| Compound | Space group | System | Method | Remark | Highest zone-center phonon frequency [cm-1] | experiment |
|---|---|---|---|---|---|---|
| Mo1 N2 Ti1 | No. 187 | - | PET-OMat-S (machine-learned potential) | without LO-TO splitting | 623 | - |
| Mg3CdS4 | P-43m | -4.5% biaxial strain in the (111) plane | PBEsol | without LO-TO splitting | 377 | - |
| Al3 As2 P1 | No. 44 | - | PET-OMat-S (machine-learned potential) | without LO-TO splitting | 409 | - |
| Ba1 Ca1 Mn2 O6 | No. 123 | - | PET-OMat-S (machine-learned potential) | not the ground state; without LO-TO splitting | 529 | - |
| O3 Pb1 Ti1 | No. 221 | on the lattice of PbSnO3 | PBE | without LO-TO splitting | 391 | unstrained O3 Pb1 Ti1 (tetragonal perovskite, P4mm): highest zone-centre phonon = 626.8 cm⁻¹ (ceramic, 300 K, unpolarised Raman) |
| Cd3 Mg1 S2 Se2 | No. 156 | - | PBEsol+D3 | without LO-TO splitting | 367 | - |
| O4 Si1 Ti1 | No. 65 | +1.5% biaxial strain in the (010) plane | rigid-ion Morse (force field) | without LO-TO splitting | 931 | - |
| BaCa2F6 | P-3m1 | - | PET-MAD-S 1.6 (machine-learned potential) | without LO-TO splitting | 384 | - |
| Ge1 Sn1 | No. 186 | +1.2% uniaxial strain along [0001] | MACE-MPA-0 (machine-learned potential) | without LO-TO splitting | 190 | - |
| L10 FePd | No. 123 | at 2.5 GPa | PBEsol | without LO-TO splitting | 258 | - |
| ReO3-type WO3 | - | +0.5% biaxial strain in the (001) plane | PBE | without LO-TO splitting | 567 | - |
| alpha-B | No. 166 | +1.5% uniaxial strain along [1-100] | CHGNet 0.3.0 (machine-learned potential) | without LO-TO splitting | 973 | - |